Computed values

| compound | space group | system | functional | remark | result | expt. |
|---|---|---|---|---|---|---|
| Sc6As2PSb3 | C2/m | - | HSE12 | - | volume 22.4 Å³ per atom | - |
| 1T-niobium ditelluride | - | 1 GPa | optB88-vdW | without LO-TO splitting | highest zone-center phonon 247 cm⁻¹ | NbTe2 (monoclinic distorted 1T, C2/m) at ambient pressure: highest zone-centre phonon = 254.1 cm⁻¹ (Raman spectroscopy) |